Calculated properties

crystal & symmetry & method & remark & result & observed \\
\hline
nine-layer rhombohedral BaO3Ru & - & r2SCAN & the same as without the splitting, since it is a metal in r²SCAN & top Γ-point phonon frequency ν_max with the long-range dipole-dipole (LO-TO) correction 639 cm^-1 & - \\
CdP2Si & I-42d & rVV10 & - & longitudinal wave velocity v_l 5.72 km s⁻¹; speed of sound (shear) 3.18 km s⁻¹; Θ_D 373 K & Debye temperature 282 K (chalcopyrite) \\
CoGe3La & I4mm & vdW-DF3-opt2 & - & E_f -0.64 eV atom⁻¹ & - \\
alpha-O8W2Zr & - & revPBE & - & elastic constant C33 127 GPa; elastic constant C44 28.0 GPa; elastic constant C66 28.0 GPa & C44 29.4 GPa (0 K, resonant ultrasound) \\
PYb & Fm-3m & r2SCAN+rVV10 & in its own antiferromagnetic order & net spin moment 0.00 Bohr magnetons per atom & - \\
FeMo2O8Rb & P-3m1 & revPBE+D3 & D3 may have made this false & top Γ-point phonon frequency ν_max with the long-range dipole-dipole (LO-TO) correction 931 cm^-1 & - \\
rock-salt BaTe & Fm-3m & optB86b-vdW & - & E_f -1.85 eV atom⁻¹ & formation enthalpy -64.4 kcal/mol (298 K) \\
cubic perovskite F3KZn & - & HSEsol & of the electrons alone, at long wavelengths & refractive index n 1.49; Δn 0.000 & refractive index 1.53 (at 589 nm) \\
RhSi & P21/c & B3LYP & - & unit-cell parameter a 4.667 Å; lattice parameter b 4.544 Å; cell parameter along the c axis 5.691 Å; unit cell parameter beta 114.00 ° & a = 4.589, b = 4.573, c = 5.524 Å (powder, on the paper's own axes) \\
EuGa2Se4 & Fddd & PBE+D3 & - & E_f -1.04 eV atom⁻¹ & - \\
θ-Al2Cu & I4/mcm & r2SCANh & - & elastic constant C33 221 GPa; elastic constant C44 15.7 GPa; elastic constant C66 56.6 GPa & - \\
orthorhombic I & Cmce & AM05 & it relaxed far from the starting structure & cell volume per atom 93.4 A^3/atom & volume 41.15 Å³/atom (100 K, diffraction) \\
2-MnP4 & P-1 & OFR2 & - & unit-cell parameter a 5.096 Å; lattice parameter b 5.812 Å; cell parameter along the c axis 5.843 Å; unit-cell parameter α 107.23 °; unit cell parameter beta 115.93 °; unit-cell parameter γ 93.85 ° & a = 5.861, b = 5.104, c = 5.836 Å (diffraction, on the paper's own axes) \\
beta-FeNaO2 & - & B3LYP & - & calculated band gap E_g 4.56 eV & - \\
Br2Fe & P-3m1 & r2SCAN+D3 & D3 may have made this false & cell volume per atom 25.0 A^3/atom & volume 25.63 Å³/atom (293 K, diffraction) \\
Ni3Si & Pm-3m & r2SCAN+rVV10 & - & cohesive energy (E_c) 5.34 eV atom⁻¹ & - \\